When unstrained O5Ta2 (Pmmm) is measured, the volume is 12.73 Å³/atom (diffraction).
Q: What does PBE give for orthorhombic O5Ta2 in Cmmm (+3% [001] uniaxial strain)?
A: The volume is 14 Å³/atom.